Simulation summary

1. Cd2SnGeP4 (I-4): r²SCAN bulk modulus 69 GPa
2. Hf$_{2}$CuGa$_{3}$ (No. 8): r²SCAN bulk modulus 135 GPa
3. MnRhAl2 (P4/mmm): r²SCAN bulk modulus 131 GPa
4. brownmillerite-type Ca$_{2}$Cr$_{2}$O$_{5}$: r2SCAN+U bulk modulus 140 GPa
5. Sc$_{6}$NiGe$_{2}$ (No. 189): r²SCAN bulk modulus 84 GPa
6. MgZrCo (No. 63): r²SCAN bulk modulus 70 GPa
7. AgMgRuF6 (P-31c): r²SCAN bulk modulus 56 GPa
8. InGeTe$_{3}$ (No. 162): r2SCAN+rVV10 bulk modulus 27 GPa
9. Er$_{2}$SiO$_{4}$S (No. 64): r²SCAN bulk modulus 132 GPa
10. layered Cs$_{3}$Sb$_{2}$I$_{9}$: r2SCAN+rVV10 bulk modulus 14 GPa
11. MgCu$_{5}$Al$_{2}$ (No. 123): r²SCAN bulk modulus 123 GPa
12. Rh$_{2}$GeSb (No. 11): r²SCAN bulk modulus 161 GPa
13. ordered Ba$_{0.5}$Sr$_{0.5}$ZnSi (No. 164): r²SCAN bulk modulus 52 GPa
14. Y$_{2}$Mg$_{3}$ (No. 123): r²SCAN bulk modulus 42 GPa
15. Sr7CaPd2O12 (R32): r²SCAN bulk modulus 107 GPa
16. Ni4Si (I4/m): r²SCAN bulk modulus 238 GPa
17. zircon-type ThGeO$_{4}$: r²SCAN bulk modulus 169 GPa; vs experiment: bulk modulus = 184 GPa (zircon, 300 K, high-pressure powder x-ray diffraction)
18. CaGeO$_{3}$ (No. 2): r²SCAN bulk modulus 74 GPa; vs experiment: bulk modulus = 82 GPa (wollastonite)
19. BaAg3Au2 (P6/mmm): r²SCAN bulk modulus 74 GPa
20. ZrAuGa (No. 187): r²SCAN bulk modulus 139 GPa
21. Mg$_{5}$TiPd$_{6}$ (No. 65): r²SCAN bulk modulus 110 GPa
22. PrOI (No. 129): r2SCAN+rVV10 bulk modulus 34 GPa
23. TiTaV2O6 (P1): r2SCAN+U bulk modulus 184 GPa
24. L12 TiPt$_{3}$ (No. 221): r²SCAN bulk modulus 259 GPa
25. Hf$_{2}$Ni$_{2}$Al (No. 127): r²SCAN bulk modulus 157 GPa
26. AgTaS$_{3}$ (No. 63): r²SCAN bulk modulus 93 GPa
27. Ti$_{5}$O$_{9}$ (No. 2): r2SCAN+U bulk modulus 187 GPa
28. SnTe$_{2}$ (No. 186): r2SCAN+rVV10 bulk modulus 33 GPa
29. SrGaSn (No. 194): r²SCAN bulk modulus 43 GPa
30. Y2OI3 (C2/m): r2SCAN+rVV10 bulk modulus 19 GPa
31. Ag2SnSbTe4 (P2/m): r2SCAN+rVV10 bulk modulus 59 GPa
32. TlSrVO$_{4}$ (No. 19): r²SCAN bulk modulus 65 GPa